{"formula": "Mn₃FeAl₄", "sg": "P4/mmm", "xc": "DFT (PBEsol)", "cell parameter a [Å]": 2.832, "c [Å]": 12.19, "mass per unit volume [g/cm^3]": 5.582, "mean nearest-neighbor separation [Å]": 2.498, "shortest Fe nearest-neighbour distance [Å]": 2.429, "maximum first-shell Fe–neighbour separation r_max [Å]": 2.429}
{"formula": "SrRhAg₂F₈", "sg": "I-4m2", "case": "at 8 gigapascals", "xc": "r2SCAN meta-GGA", "cell parameter a [Å]": 5.357, "c [Å]": 10.57, "mass per unit volume [g/cm^3]": 6.111, "shortest Sr nearest-neighbour distance [Å]": 2.407, "maximum first-shell Sr–neighbour separation r_max [Å]": 2.407, "relative change in volume ΔV/V_0 [%]": -7.107}
{"formula": "C4H8Cl2N8Zn", "sg": "P21/c", "case": "at 1.5 GPa", "xc": "r2SCAN+D3(BJ)", "cell parameter a [Å]": 4.797, "lattice parameter b [Å]": 13.70, "c [Å]": 14.73, "mass per unit volume [g/cm^3]": 2.088, "mean nearest-neighbor separation [Å]": 1.236, "shortest Cl nearest-neighbour distance [Å]": 2.226, "experimental value": "C4H8Cl2N8Zn (P21/c): a = 4.931, b = 14.616, c = 15.503 Å (single crystal, 293 K, single-crystal X-ray diffraction, on the paper's own axes)"}
{"formula": "Al₅B₂N₅P₂", "sg": "R3m", "xc": "r2SCAN+rVV10", "cell parameter a [Å]": 2.977, "c [Å]": 57.29, "mass per unit volume [g/cm^3]": 3.270, "mean nearest-neighbor separation [Å]": 1.952}
{"formula": "Ca2Al3Ga5", "sg": "Amm2", "case": "+2% biaxial strain in the (010) plane", "xc": "r2SCAN meta-GGA", "cell parameter a [Å]": 6.296, "lattice parameter b [Å]": 6.083, "c [Å]": 10.95, "mass per unit volume [g/cm^3]": 4.038, "mean nearest-neighbor separation [Å]": 2.729, "shortest Ga nearest-neighbour distance [Å]": 2.526}
{"formula": "Mg4ZnSeTe4", "sg": "Cm", "case": "+0.75% biaxial strain in the (001) plane", "xc": "HSE06 hybrid DFT", "cell parameter a [Å]": 14.87, "lattice parameter b [Å]": 4.483, "c [Å]": 10.89, "mass per unit volume [g/cm^3]": 3.973, "mean nearest-neighbor separation [Å]": 2.675, "shortest Zn nearest-neighbour distance [Å]": 2.501}
{"formula": "Ta₃NbW₂C₃", "sg": "P3m1", "case": "P3m1-ordered, unlike-pair fraction 0%", "xc": "r2SCAN meta-GGA", "cell parameter a [Å]": 3.098, "c [Å]": 14.49, "mass per unit volume [g/cm^3]": 14.33, "mean nearest-neighbor separation [Å]": 2.166}
{"formula": "Ba₂MgS₂Br₂", "sg": "I4/mmm", "case": "under biaxial strain of +2.4% in the (001) plane", "xc": "HSE06 hybrid DFT", "cell parameter a [Å]": 5.081, "c [Å]": 16.41, "mass per unit volume [g/cm^3]": 4.098, "mean nearest-neighbor separation [Å]": 2.844, "shortest Mg nearest-neighbour distance [Å]": 2.541, "maximum first-shell Mg–neighbour separation r_max [Å]": 2.541}
{"formula": "Co6ZnGe", "sg": "P4/mmm", "case": "spins ferromagnetic", "xc": "DFT (PBEsol)", "cell parameter a [Å]": 3.951, "c [Å]": 5.629, "mass per unit volume [g/cm^3]": 9.289, "mean nearest-neighbor separation [Å]": 2.420}
{"formula": "HgSnS", "sg": "Cmcm", "case": "at 1 gigapascals", "xc": "r2SCAN+rVV10", "cell parameter a [Å]": 3.744, "lattice parameter b [Å]": 14.02, "c [Å]": 5.832, "mass per unit volume [g/cm^3]": 7.622, "mean nearest-neighbor separation [Å]": 2.698}
{"formula": "ordered Hg₀.₅Zn₀.₅S₀.₅Se₀.₅", "sg": "Cm", "xc": "HSE06 hybrid DFT", "cell parameter a [Å]": 15.08, "lattice parameter b [Å]": 4.094, "c [Å]": 7.131, "mass per unit volume [g/cm^3]": 6.397, "mean nearest-neighbor separation [Å]": 2.459, "lattice parameter β (conventional cell) [°]": 117.2}
{"formula": "C₄H₁₆Cl₆N₂Pt", "sg": "Immm", "case": "at 4 gigapascals", "xc": "HSE06+D3", "cell parameter a [Å]": 6.642, "lattice parameter b [Å]": 10.02, "c [Å]": 9.327, "mass per unit volume [g/cm^3]": 2.676, "mean nearest-neighbor separation [Å]": 1.366, "shortest C nearest-neighbour distance [Å]": 1.083}